DFT results

vuorelainenite (V$_2$MnO$_4$) / PET-OMat-S (machine-learned potential) (remark: not the ground state) / V/N: 11.7 Å³/atom; vs lab value: volume = 11.04 Å³/atom (diffraction)
HfCo$_2$Si$_2$ (space group I4/mmm) / HSE06 / ΔH$_f$: -0.62 eV atom⁻¹
Al$_2$Mo$_3$Hf$_2$Ta (space group C2) / SevenNet-l3i5 (machine-learned potential) / K$_0$: 164 GPa
Ti$_4$STe$_7$ (space group P3m1) / r2SCAN+rVV10 / C44: 8.52 GPa / Poisson's ratio (Voigt–Reuss–Hill average): 0.277
Ga$_2$Si$_2$O$_7$ (space group C2/m) / sX-LDA / calculated lowest direct band-gap energy E$_{dir}$: 5.552 eV
SnCdLi$_2$S$_4$ (space group I$\bar{4}$2m), +3% biaxial strain in the (001) plane, other dimensions held / PBEsol+D3(BJ) / calculated lowest direct band-gap energy E$_{dir}$: 1.741 eV; vs lab value: unstrained SnCdLi2S4 (Pmn21): optical gap = 3.26 eV (diffuse-reflectance spectroscopy)
Ba6MgZnO8 (space group R32) / SG4 / lowest optical phonon frequency at Γ (imaginary shown as negative): 55.24 cm⁻¹
PbLi$_2$I$_4$ (space group C2/m) / r²SCAN / conduction-band effective mass: 0.46 m_e
zinc-blende ZnSe, +1.5% uniaxial strain along [001] / r²SCAN / calculated lowest direct band-gap energy E$_{dir}$: 1.823 eV; vs lab value: ZnSe (F-43m): band gap = 2.7 eV (p-type)
Ca2AlIn3O8 (space group Pm) / HSE06 (remark: doubtful: the cell and its end members may not have kept one structure) / mixing enthalpy with respect to P21/m CaAl$_2$O$_4$ and P21/m CaIn$_2$O$_4$: 37.21 meV per atom
SnCoMnTi (space group F$\bar{4}$3m) / HISS / calculated lowest direct band-gap energy E$_{dir}$: 1.877 eV / polycrystalline shear modulus in the Voigt-Reuss-Hill approximation: 146.1 GPa / Hill-averaged Young's modulus: 355.9 GPa / C11: 393.0 GPa / C12: 119.6 GPa / C44: 152.7 GPa
TaNb2N3 (space group P31m), on the lattice of TaW2N3 / r²SCAN / average distance from each atom to its closest neighbor: 1.950 Å / average nearest-neighbor distance at the 4-coordinate Nb site: 2.051 Å
GaAg$_2$SrGe (space group I4mm) / r2SCAN-L / ΔH$_f$: -0.33 eV atom⁻¹
CdSrSSe (space group R3m) / GGA-PBEsol / static ε$_r$: 18.8
CoFeTiSi (space group F$\bar{4}$3m), -0.75% biaxial strain in the (001) plane / LAK / calculated energy gap: 0.00 eV
NiCoZrSi$_2$ (space group I$\bar{4}$m2) / GGA-PBEsol / electronic density of states near the Fermi level (within about 0.2 eV): 0.700 states/eV per atom / spin polarization P close to the Fermi level: 11.67 % / highest spin magnetic moment among all atomic sites: 0.366 μ_B
SnCaP$_2$ (space group I$\bar{4}$2d) / PET-OMat-S (machine-learned potential) / V/N: 27.2 Å³/atom
Tl$_2$CuPSe$_2$ (space group I$\bar{4}$m2) / r²SCAN / electronic density of states near the Fermi level (within about 0.2 eV): 0.079 states/eV per atom
ScZn$_2$LiSe$_4$ (space group I$\bar{4}$2m), at 1 GPa / HSE06 / calculated lowest direct band-gap energy E$_{dir}$: 3.288 eV
AlWMoTi$_3$ (space group I4/mmm) / HISS / V/N: 15.9 Å³/atom
Sr$_4$Br$_3$ClI$_4$ (space group P1) / HSE06 (remark: doubtful: it includes the strain energy of another functional's geometry) / ΔH$_f$: -2.18 eV atom⁻¹
M-TaYO$_4$ / GGA-PBEsol / ΔH$_f$: -3.34 eV atom⁻¹; vs lab value: formation enthalpy = -2067 kJ/mol (powder, 298 K, oxide melt solution calorimetry)
SrNiZnAl2 (space group I4mm) / optB88-vdW / electronic density of states near the Fermi level (within about 0.2 eV): 0.619 states/eV per atom
LaEu3Fe4C4 (space group I4mm) / HSE06 (remark: doubtful: the cell isn't fully relaxed) / ΔH$_f$: 0.30 eV atom⁻¹